Computed values

In experiments on Na2H16SO12 (P-1), the volume is 8.45 Å³/atom (293 K, diffraction). triclinic Na2H16SO12 (space group P-1, triclinic) was studied in rVV10, where its volume equals 8.6 Å³ per atom. Within hybrid DFT (HSE06), monoclinic zinc niobium vanadium oxide ZnNbVO6 (space group Cm, monoclinic) (uniaxial strain ε = -2% along [100]) is found to have a volume of 11.7 Å³ per atom.